compound	symmetry	case	theory	remark	result	measured
Na2MnSnSTe3	Cm	-	PBEsol	without LO-TO splitting	highest-frequency Γ mode without LO–TO splitting 308 cm-1	-
Al₅Ir₄W	P4/mmm, tetragonal	-	OFR2	-	density of electronic states g(E) within roughly 0.2 eV on either side of the Fermi level 0.422 states/eV per atom	-
Bi2O2Te	I4/mmm	-	HSE03	-	calculated band-gap energy 0.16 eV	-
Br₅CsMgRb₂	Immm, orthorhombic	-	PET-MAD-S 1.6+D3(BJ) (machine-learned potential)	-	enthalpy of formation -2.11 eV/atom	-
Al₂N₄ScY	P4mm, tetragonal	-	RPA@r2SCAN	-	enthalpy of formation -1.50 eV/atom	-
BGaP₄Sb₂	Pm, monoclinic	-	PBEsol	-	GH 25.75 GPa; Young's modulus (Voigt–Reuss–Hill average) 63.74 GPa; polycrystalline Poisson's ratio ν (Hill average) 0.238; polycrystalline longitudinal sound velocity 4.120 km/s; polycrystalline shear wave velocity 2.416 km/s	-
L12 Rh₃Ta	-	-	PBEsol	-	atomic volume 14.2 Å3/atom	volume = 14.38 Å³/atom (diffraction)
NbMo3Pd8	C2/m	-	mBEEF	-	calculated band-gap energy 0.00 eV	-
HgPbZn3S3Te2	Cm	-	MACE-MPA-0+D3(BJ) (machine-learned potential)	without LO-TO splitting	highest-frequency Γ mode without LO–TO splitting 306 cm-1	-
Sc3RhAl3Si2	P-62m	-	r2SCAN	-	atomic volume 17.0 Å3/atom	-
K4Br3Cl	Imm2	-	r2SCAN	-	electron effective mass m* 0.49 m₀	-
O₂Si	P2₁/c, monoclinic	(100) in-plane biaxial strain of -1.5%	r2SCAN	-	a 8.561 angstrom; lattice parameter b 4.925 angstrom; lattice parameter c 9.878 angstrom; theoretical density 2.318 g cm⁻³; mean nearest-neighbor separation 1.610 angstrom; smallest first-neighbour distance of oxygen 1.609 angstrom	unstrained O2Si (amorphous, fused quartz glass): density = 2.2 g/cm³ (293 K)
post-perovskite GeMgO₃	-	+1% (100) biaxial strain, out-of-plane dimension fixed	PBEsol	-	strain energy 2.517 meV/atom; average in-plane stress (tensile positive) 4.280 GPa	-
Sn4CdTe5	I4	on the lattice of Sn4GeTe5	HSE06	-	density of electronic states g(E) within roughly 0.2 eV on either side of the Fermi level 0.078 states/eV per atom	-
MgO₄Y₂	Imma, orthorhombic	-	PBEsol	-	calculated band-gap energy 3.58 eV	-
MgNY₃	Pm3̄m, cubic	-	HSE06	-	polycrystalline Poisson's ratio ν (Hill average) 0.238; polycrystalline longitudinal sound velocity 5.692 km/s; polycrystalline shear wave velocity 3.337 km/s; Debye temperature from elastic constants 385.9 K	-